Calculated properties

Within a fit to the RPA's screening (on r²SCAN's bands), AgSbS [Pnma, orthorhombic] is found to have a range-separation parameter of the model dielectric function of 1.18 Å⁻¹.

TlLaTiO4 (thallium lanthanum titanium oxide) [P4/nmm, tetragonal] was studied in r²SCAN+rVV10, where its E_exfol equals 28.1 meV/Å^2.

Within r²SCAN, the (111) surface of YCu2O4 (yttrium copper oxide) [C2/c, monoclinic] is found to have a surface formation energy of 1.31 J m-2.

The (201) surface of CaAu3Sn2 [Pnma] was studied in r²SCAN, where its surface formation energy equals 0.63 J m-2.

Within HSE06, CsLuCdTe3 [Cmcm] is found to have a computed bandgap energy of 2.27 eV.

Within PBEsol, orthorhombic NiGe [Pnma] is found to have a cell volume per atom of 13.1 Å³/atom. In experiments on it, the volume is 13.40 Å³/atom (diffraction).

C54 titanium disilicide was studied in PBEsol, where its cell volume per atom equals 13.8 Å³/atom. Measurements on it find a volume of 14.14 Å³/atom (diffraction).

Within r²SCAN, thorium germanate (ThGeO4) [I4_1/amd, tetragonal] is found to have a formation energy from the elements of -3.01 eV/atom.

Bi3ScO6 (bismuth scandium oxide) [Ia-3, cubic] was studied in r²SCAN, where its D_calc equals 8.10 g/cm3, its energy relative to competing phases equals 123 meV per atom and its E_coh equals 4.60 eV/atom.

Within a search for surface states (r²SCAN+rVV10), stannite CuZn2GaSe4 [I-42m] (face: (1 1 0), atoms: as cut) is found to have a computed total in-gap energy width of surface states of 0.60 eV, a computed extension of filled surface states into the gap from the valence band edge of 0.21 eV and a computed extent of unoccupied surface states into the band gap of 0.39 eV.

Ag4ZrSe4 (silver zirconium selenide) [I-42m, tetragonal] was studied in r²SCAN+rVV10, where its D_calc equals 6.06 g/cm3, its energy relative to competing phases equals 80 meV per atom and its E_coh equals 3.80 eV/atom.

Within r²SCAN, Bi7Ga16MoS32 (bismuth gallium molybdenum sulfide) [I4, tetragonal] is found to have a formation energy from the elements of -0.70 eV/atom.

Within r²SCAN, intermetallic RuBe4Zn [F-43m, cubic] is found to have a B0 of 167 GPa.

Within r²SCAN, La2Rh6B (lanthanum rhodium boride) [Fm-3m, cubic] is found to have a formation energy from the elements of -0.62 eV/atom.

CuGaSnSe4 (copper gallium tin selenide) [I-4, tetragonal] was studied in r²SCAN, where its ε_elec from r2SCAN equals 9.01.

MgHfN2 [I41/amd] was studied in r²SCANh, where its computed direct band gap equals 1.81 eV, its D_calc equals 8.62 g/cm3 and its energy relative to competing phases equals -169 meV per atom.